trigonal Hf2MoN3 [No. 164] | SevenNet-0 (machine-learned potential) | elastic modulus C44: 71.95 GPa | Poisson's ratio (Hill): 0.435 | longitudinal wave velocity of the polycrystalline aggregate: 5.109 km/s | aggregate shear-wave velocity VS: 1.729 km/s | Debye temperature from elastic constants: 261.6 K
Sn2GeSi3N8 [Pm] | PBEsol | a: 7.987 angstrom | b-axis lattice constant: 3.093 angstrom | lattice constant c: 8.002 angstrom | D_calc: 4.806 g/cm³ | mean nearest-neighbor separation: 1.791 angstrom | cell angle beta (conventional cell): 117.8 deg
CuPt-ordered InGaAs2 [R3m] | PET-OMAD-S (machine-learned potential) (remark: without LO-TO splitting) | top zone-centre optical mode: 240 cm^-1
CsCl-type LaHg, +3% biaxial strain in the (001) plane, other dimensions held | r²SCAN | density of electronic states g(E) within roughly 0.2 eV on either side of the Fermi level: 1.462 states/eV per atom | average electron speed at the Fermi level: 2.847 10⁵ m/s | strain energy: 18.20 meV/atom | half-trace of the in-plane stress tensor (compression negative): 3.117 GPa
cubic CuZnAs [No. 216], +1% biaxial strain in the (001) plane | PBEsol | D_calc: 6.874 g/cm³ | mean nearest-neighbor separation: 2.520 angstrom | minimum distance from As to its nearest neighbors: 2.520 angstrom | longest As–X distance (X = first-shell neighbor): 2.520 angstrom | out-of-plane strain normal to (001): -1.761 %
orthorhombic Sc2AlN3 [No. 71] | LAK (remark: doubtful) | effective mass of electrons: 0.37 mₑ
Si3GeSn2 [Imm2], +1.6% uniaxial strain along [001] | PET-OMAD-S (machine-learned potential) | mean atomic volume: 24.8 A^3/atom
Be [P42/mnm] | PBE | mean atomic volume: 8.1 A^3/atom; vs experimental value: Be (P63/mmc): volume = 8.11 Å³/atom (diffraction)
cubic Mo [No. 229] | r²SCAN | density of electronic states g(E) within roughly 0.2 eV on either side of the Fermi level: 0.562 states/eV per atom | average electron speed at the Fermi level: 8.380 10⁵ m/s
Co3Pd [Imm2], no spin | PBE | mean atomic volume: 11.7 A^3/atom
rock-salt ScC | PBE | density of electronic states g(E) within roughly 0.2 eV on either side of the Fermi level: 0.707 states/eV per atom | average electron speed at the Fermi level: 5.638 10⁵ m/s | G_Hill: 74.33 GPa | Young's modulus E in the Hill approximation: 192.2 GPa | elastic modulus C11: 302.4 GPa | elastic modulus C12: 81.24 GPa
orthorhombic GaAl4As5 [No. 44], -0.5% uniaxial strain along [001] | LDA | lowest zone-center optical phonon frequency (negative if imaginary): 68.08 cm^-1 | mean clamped-ion dielectric constant: 10.17 | static refractive index n(0) averaged over directions: 3.189
trigonal NbMoSe2Te2 [No. 156] | vdW-DF-cx | density of electronic states g(E) within roughly 0.2 eV on either side of the Fermi level: 0.572 states/eV per atom
trigonal In2AlP3 [No. 156] | GFN1-xTB (tight binding) | compression modulus: 68 GPa
monoclinic MgSnZn2O4 [No. 12], at 12 GPa | revPBE+U | computed minimum vertical band gap: 1.041 eV
orthorhombic CGeSi4 [No. 44] | PW91 (remark: doubtful) | density of electronic states g(E) within roughly 0.2 eV on either side of the Fermi level: 0.066 states/eV per atom
trigonal Ga3NAs2 [No. 156] | PBEsol | D_calc: 5.503 g/cm³ | mean nearest-neighbor separation: 2.202 angstrom | a: 3.745 angstrom | lattice constant c: 9.265 angstrom | mean distance d_avg of the 4 nearest atoms from the N site: 2.149 angstrom
trigonal BiI3 [No. 147], +3.6% biaxial strain in the (0001) plane, other dimensions held | PBE+D3(BJ) | mean nearest-neighbor separation: 3.104 angstrom | minimum distance from Bi to its nearest neighbors: 3.102 angstrom | longest Bi–X distance (X = first-shell neighbor): 3.122 angstrom
HfSnSSe3 [P3m1] | PBE+D3(BJ) | lowest zone-center optical phonon frequency (negative if imaginary): 24.82 cm^-1
trigonal W2S3Se [No. 156] | LDA (remark: doubtful: it includes the strain energy of another functional's geometry) | ΔHf: -0.92 eV atom⁻¹
orthorhombic WMo3S8 [No. 25] | rev-vdW-DF2 | D_calc: 5.635 g/cm³ | mean nearest-neighbor separation: 2.410 angstrom | a: 3.168 angstrom | b-axis lattice constant: 12.34 angstrom | lattice constant c: 5.488 angstrom | mean distance d_avg of the 3 nearest atoms from the S site: 2.411 angstrom
tetragonal FeIrCdPb [No. 99] | SevenNet-l3i5 (machine-learned potential) | mean atomic volume: 17.9 A^3/atom
orthorhombic MnZnPd2 [No. 47], on the lattice of MnCoPd2 | PBE | density of electronic states g(E) within roughly 0.2 eV on either side of the Fermi level: 0.325 states/eV per atom | average electron speed at the Fermi level: 6.983 10⁵ m/s | degree of spin polarisation around EF: -14.96 % | largest local magnetic moment (spin contribution): 3.817 μ_B
cubic PtSi [No. 198] | PET-OMAD-S (machine-learned potential) | mean atomic volume: 14.6 A^3/atom; vs experimental value: PtSi (Pnma): volume = 14.95 Å³/atom (diffraction)
Sn2PtS4Se2, nanosheet, -1.6% biaxial strain in its plane | r²SCAN | ionization potential (IP): 6.44 eV
monoclinic Ge2SeTe [No. 8], +3.6% shear strain between [100] and [010] | PBEsol (remark: doubtful: a label or description may not fit the structure that was computed) | computed band gap Eg: 0.18 eV
monoclinic Ag3In2CoO6 [No. 12] | PBEsol | mean atomic volume: 13.2 A^3/atom
ZrTa5CN5 [P3m1] | LDA | computed band gap Eg: 0.00 eV
SrPbO3 [Pm-3m] | MACE-MPA-0 (machine-learned potential) (remark: without LO-TO splitting) | top zone-centre optical mode: 609 cm^-1
monoclinic RuO4 [No. 15], -0.8% uniaxial strain along [001] | PET-OMAD-S+D3(BJ) (machine-learned potential) | strain energy: 0.029 meV/atom | uniaxial stress (tension positive): -0.107 GPa
monoclinic GeSiN2O [No. 4], -2.4% biaxial strain in the (001) plane | PBEsol | effective mass of electrons: 0.43 mₑ
Cu3Au-type Pt3Sn | PW91 | lowest zone-center optical phonon frequency (negative if imaginary): 80.17 cm^-1